Crystal; Space group; Case; experimental value; Functional; Remark; Result
rhombohedral SrPb3S4; R-3m, #166; -; -; r²SCAN+rVV10; -; cell volume per atom 26.6 Å3/atom
tetragonal Li2MgSiSe4; I-4, #82; -; -; r²SCAN50; -; calculated smallest direct gap 6.313 eV
SrSc2O4; Ama2; -; -; rigid-ion Morse (force field); without LO-TO splitting; ω_max(Γ) 836 1/cm
Ca2AuB; R3m; on the lattice of Ca2IrB; -; rev-vdW-DF2; doubtful; average Fermi velocity 3.773 10⁵ m/s
Ca4As2HBr; R-3m; -; -; HSEsol; -; calculated smallest direct gap 2.380 eV
rhombohedral PtTe; R-3m, #166; -; a = 3.961, c = 19.815 Å (ZrCl-type rhombohedral, 200 K, hexagonal setting, single crystal x-ray diffraction); r²SCAN+D3(BJ); -; "length of lattice vector a 3.956 angstrom; c-axis lattice parameter 20.21 angstrom; ρ 11.73 g/cm^3; average distance from each atom to its closest neighbor 2.598 angstrom; shortest Pt nearest-neighbour distance 2.598 angstrom; longest Pt–neighbour distance in the first coordination sphere 2.725 angstrom"
orthorhombic Ti2AuB2; Cmmm, #65; -; -; PET-OMAD-S (machine-learned potential); without LO-TO splitting; ω_max(Γ) 815 1/cm
monoclinic ordered HgBr1.5I0.5; Cm, #8; -; -; BEEF-vdW; -; "polycrystalline shear modulus in the Voigt-Reuss-Hill approximation 2.37 GPa; VRH Young's modulus 6.02 GPa; Poisson's ratio (Voigt–Reuss–Hill average) 0.272"
orthorhombic MoCu3; Pmmn, #59; -; -; PBEsol; -; "ρ 9.591 g/cm^3; average distance from each atom to its closest neighbor 2.516 angstrom; length of lattice vector a 4.182 angstrom; cell length b 5.398 angstrom; c-axis lattice parameter 4.396 angstrom; ⟨d⟩ from the Cu site to its 12 NNs 2.598 angstrom"
tetragonal Nb5Fe; P4/mmm, #123; -; -; PBEsol; without LO-TO splitting; ω_max(Γ) 246 1/cm
tetragonal TaCuAl; P4/nmm, #129; -; -; PBEsol; -; formation enthalpy -0.05 eV atom⁻¹
hexagonal barium zirconate; P6_3/mmc, #194; -; BaZrO3 (cubic perovskite, Pm-3m): highest zone-centre phonon 516 cm⁻¹ (single crystal, infrared reflectivity with Kramers-Kronig analysis); PBEsol; without LO-TO splitting; ω_max(Γ) 825 1/cm